Calculated properties

| Formula | Space group | Case | Method | Remark | Result | observed |
|---|---|---|---|---|---|---|
| Ge3NTi5 | P6_3/mcm | carbon incorporated on the nitrogen sublattice (C_N), 1-in-4 replacement | r2SCAN | - | substitutional energy 1.80 eV | - |
| ordered MgGeS1.5Te1.5 | Cm | - | r2SCAN | - | average bond length from S to its 3 closest atoms 2.483 Å | - |
| PtRhTiZn (100) surface | I-4m2 | 6.0 Å thick film | r²SCAN+SOC | - | surface formation energy 2.33 J/m2 | - |
| L21 AlCo2Fe | - | tungsten incorporated on the cobalt sublattice (W_Co), 1-in-16 replacement | PBEsol | - | substitutional energy 1.70 eV | - |
| AlMnSc | Imma | neutral scandium antisite on the manganese site (Sc_Mn), 36-atom supercell, referenced to the pure elements | r2SCAN | doubtful: the cells may be in different spin or electronic states, so their differences needn't come from the stated change | formation enthalpy -3.75 eV | - |
| Mn3Si2 | R-3m | - | r2SCAN | - | volume 13.8 Å^3/atom | - |
| Cu4LaPt | F-43m | neutral vacancy on the platinum sublattice (V_Pt), 24-atom host supercell | OFR2 | - | near-Fermi-level density of states (DOS, window half-width ≈ 0.4 eV) 0.487 states/eV per atom | - |
| AlNbPd2 | P4/mmm | - | HSE06 | doubtful: the average over energy may be far from the value at the Fermi level itself, and can even change the other way | near-Fermi-level density of states (DOS, window half-width ≈ 0.4 eV) 0.485 states/eV per atom | - |
| calcium orthogermanate | Fddd | - | HSE06 | - | volume 14.0 Å^3/atom | Ca2GeO4 (Pnma): volume = 14.46 Å³/atom (295 K, diffraction) |
| LaAg2Al2 | I4/mmm | - | PBEsol | - | near-Fermi-level density of states (DOS, window half-width ≈ 0.4 eV) 0.633 states/eV per atom | - |
| NbNi4 | Imma | - | r2SCAN | - | calculated electronic band gap 0.00 eV | - |
| zincblende mercury selenide | - | zinc incorporated on the mercury sublattice (Zn_Hg), 1-in-16 replacement | r2SCAN | - | substitutional energy -1.10 eV | - |
| C8Ta5Zr3 | C2/m | neutral vacancy on the tantalum sublattice (V_Ta) (site 3 of 3), 48-atom supercell, referenced to the pure elements | HSE06 | doubtful: it includes the strain energy of another functional's geometry | formation enthalpy 7.92 eV | - |
| InGaAsSb | P4mm | - | TM | - | near-Fermi-level density of states (DOS, window half-width ≈ 0.2 eV) 0.369 states/eV per atom; mean carrier speed at the Fermi energy 8.117 10⁵ m/s | - |
| Co4Cu | I4/m | (101) surface, 8.9 Å film | HSE06 | doubtful: the cells may be in different spin or electronic states, so their differences needn't come from the stated change | near-Fermi-level density of states (DOS, window half-width ≈ 0.2 eV) 0.185 states/eV per atom; spin polarization ratio near the Fermi energy -2.03 %; highest spin moment of any atom 2.154 Bohr magnetons | - |
| BLaNPt | P4/nmm | - | HSE06 | - | near-Fermi-level density of states (DOS, window half-width ≈ 0.4 eV) 0.231 states/eV per atom | - |
| KNaPdS2 (010) surface | Cmc2_1 | 22.0 Å thick film | LDA | doubtful: it includes the strain energy of another functional's geometry | surface formation energy 0.56 J/m2 | - |
| CuNi2Ti (110) surface | P4/mmm | 6.4 Å thick film | PBEsol | - | near-Fermi-level density of states (DOS, window half-width ≈ 0.2 eV) 0.488 states/eV per atom | - |
| Pb3SSeTe (010) surface | P2_1/m | 8.7 Å thick film | HSE06 | - | mean NN distance 2.770 Å; geometric slab thickness excluding atomic radii 6.974 Å; shortest nearest-neighbor distance 2.603 Å | - |
| Hf2TiSSe5 | P1 | - | HSE06+D3 | - | volume 24.0 Å^3/atom | - |
| CuAl2-type Ta2Ni | I4/mcm | Fe substituting for Ni, 1 in 8 | MS0 | - | near-Fermi-level density of states (DOS, window half-width ≈ 0.4 eV) 0.891 states/eV per atom | - |
| Zr2Ni3CuGa2 | P3m1 | Pb substituting for Ga (next to 3 Cu and 3 Ni), 1 in 8 | r2SCAN | - | near-Fermi-level density of states (DOS, window half-width ≈ 0.4 eV) 0.521 states/eV per atom | - |
| Fe5Co4 | I4/mmm | (110) surface, 11.9 Å film | PBEsol+DMFT | - | highest long-lived on-site d-electron moment in the paramagnetic (PM) phase 2.598 Bohr magnetons; max. instantaneous d moment 2.797 Bohr magnetons | - |
| Mo4TaW3 (100) surface | Immm | 7.9 Å thick film | PBEsol | - | surface formation energy 3.89 J/m2 | - |
| Au3In3PdSn3 (11-20) surface | P3m1 | 6.7 Å thick film | HSE06 | - | work function Φ 4.29 eV | - |
| NbMn4P2 | P42/mnm | - | PBEsol | - | second-order elastic constant C33 478.7 GPa; second-order elastic constant C44 152.6 GPa; Poisson's ratio (Hill) 0.294; isotropic aggregate VP 7.645 km s⁻¹; shear sound speed (polycrystalline) 4.126 km s⁻¹; Debye temperature derived from elastic moduli 607.1 K | - |
| Ag5Ba3 (110) surface | Cmcm | 8.9 Å thick film | HSE06 | - | calculated electronic band gap 0.00 eV | - |
| CuMgPdZr | F-43m | neutral magnesium antisite on the palladium site (Mg_Pd), 32-atom host supercell | HSE06 | - | near-Fermi-level density of states (DOS, window half-width ≈ 0.4 eV) 0.533 states/eV per atom | - |
| CoCuPt | I4mm | - | PET-OMat-S (machine-learned potential) | - | ΔHf -0.01 eV atom⁻¹ | - |
| BiBr6Rh | - | neutral vacancy on the rhodium sublattice (V_Rh) in a sheet, 32-atom host supercell | PBEsol | - | net spin magnetisation per cell 2.999 Bohr magnetons; highest spin moment of any atom 0.258 Bohr magnetons | - |
| NiCu2Al | R3m | (11-20) surface, 3.9 Å film | HISS | doubtful: it includes the strain energy of another functional's geometry | surface formation energy 1.66 J/m2 | - |
| CoFe2Nb3Ti6 | Cmmm | - | AM05 | - | near-Fermi-level density of states (DOS, window half-width ≈ 0.4 eV) 0.965 states/eV per atom; spin polarization ratio near the Fermi energy 1.53 %; highest spin moment of any atom 0.210 Bohr magnetons | - |